| Compound | Symmetry | experiment | Method | Remark | Result |
|---|---|---|---|---|---|
| tetragonal ordered Li<sub>4</sub>Sn<sub>0.5</sub>Si<sub>0.5</sub> | P4/m, No. 83 | - | the RPA on formation and cohesion (on r2SCAN's orbitals) | - | cohesive energy by the RPA 2.23 eV per atom |
| cubic LiGd<sub>2</sub>Os | Fm-3m, No. 225 | - | r²SCAN | - | net moment 3.67 μB per atom |
| monoclinic Cs<sub>2</sub>NiO<sub>2</sub>(O<sub>2</sub>) | C2/m, No. 12 | - | r2SCAN+U | - | largest atomic moment 0.81 μB; magnetisation 0.00 T; lead of parallel spins over the best other order -1 meV per magnetic atom |
| hexagonal CsRb<sub>2</sub>P | P6<sub>3</sub>/mmc, No. 194 | - | HSE06 | - | calculated band gap 0.41 eV |
| orthorhombic BaZnAl | Pnma, No. 62 | - | r2SCAN+rVV10 | - | volume 25.6 Å³ per atom |
| cubic Ac<sub>2</sub>CdTe<sub>4</sub> | Fd-3m, No. 227 | - | r2SCAN+rVV10 | - | volume 41.8 Å³ per atom |
| tetragonal CsLaF<sub>4</sub> | P4mm, No. 99 | - | r2SCAN+rVV10 | - | energy of formation -3.94 eV per atom |
| trigonal Sr<sub>2</sub>HgNi<sub>2</sub>O<sub>5</sub> | P-3m1, No. 164 | - | r2SCAN+U | - | energy of formation -1.54 eV per atom |
| monoclinic double perovskite Pb<sub>2</sub>NiOsO<sub>6</sub> | - | - | r²SCAN | the magnetic order is undecided | largest atomic moment 1.64 μB; magnetisation 0.00 T; size of the spin polarisation at Fermi level 100 %; lead of parallel spins over the best other order -2 meV per magnetic atom |
| Cs2KLaCl6 | Fm-3m | - | HSE06 | - | calculated band gap 6.35 eV |
| tetragonal LaMnRuGe<sub>2</sub> | P4/nmm, No. 129 | - | r²SCAN | - | net moment 0.00 μB per atom |
| monoclinic Cs<sub>2</sub>MnCrS<sub>4</sub> | C2, No. 5 | - | r²SCAN | - | largest atomic moment 3.93 μB; magnetisation 0.14 T; lead of parallel spins over the best other order -70 meV per magnetic atom |
| Li2VSiO5 | P4/nmm | volume 9.98 Å³/atom (293 K, diffraction) | PBE | - | volume 10.6 Å³ per atom |
| monoclinic Sb<sub>2</sub>O<sub>5</sub> (diantimony pentoxide) | C2/c, No. 15 | Sb2O5 (cubic): cohesive energy 4.0952 eV per atom (0 K) | r²SCAN | - | density 5.32 g/cm³; cohesive energy 3.98 eV/atom |
| elpasolite Rb<sub>2</sub>NaAlF<sub>6</sub> | - | - | DD-RSH-CAM with spin-orbit coupling | - | calculated band gap 13.89 eV |
| rhombohedral Na<sub>10</sub>Pt<sub>3</sub>Au<sub>7</sub> | R-3m, No. 166 | - | r²SCAN | - | volume 20.3 Å³ per atom |
| hexagonal Ba<sub>2</sub>SrZr<sub>3</sub>O<sub>9</sub> | P6<sub>3</sub>/m, No. 176 | - | r²SCAN | - | density 5.70 g/cm³; energy above competing phases 79 meV/atom; cohesive energy 6.75 eV/atom |
| orthorhombic BaMnS<sub>2</sub> | Pnma, No. 62 | - | r²SCAN | - | volume 25.4 Å³ per atom |
| monoclinic AgAlCl<sub>5</sub> | C2/m, No. 12 | - | r2SCAN+rVV10 | - | volume 26.6 Å³ per atom |
| Zr4Se9S3 | Pm | - | r2SCAN+rVV10 | - | net moment 0.00 μB per atom |
| hexagonal Ca<sub>2</sub>Ru<sub>3</sub>Rh<sub>3</sub>B<sub>4</sub> | P6/mmm, No. 191 | - | PBEsol, harmonic | - | lowest optical phonon at Γ (negative if imaginary) by PBEsol -123 cm⁻¹; highest phonon at Γ without the LO shift by PBEsol 714 cm⁻¹; lowest phonon among the waves that double the cell (negative if imaginary) by PBEsol -32 cm⁻¹; most imaginary phonon (negative, or 0 if there is none) by PBEsol -123 cm⁻¹; top of the phonon spectrum by PBEsol 714 cm⁻¹ |
| Na2MoO4 | Cmcm | Na2MoO4 (Fd-3m): optical gap 4.57 eV (absorption edge from [F(R)hv]^2 plot, UV-Vis diffuse reflectance) | HSE06 | - | calculated band gap 5.92 eV |
| rhombohedral As1 Ba2 Br1 | R-3m, #166 | - | G0W0 with the Bethe-Salpeter equation (from r2SCAN) | - | calculated optical gap by G0W0 and the Bethe-Salpeter equation 2.02 eV; energy of the lowest direct exciton by G0W0 and the Bethe-Salpeter equation 2.02 eV; calculated binding energy of the exciton that the optical gap counts 0.25 eV |
| Ti2I3Cl3 | P-62m | - | r2SCAN+U | - | largest atomic moment 0.79 μB; magnetisation 0.00 T |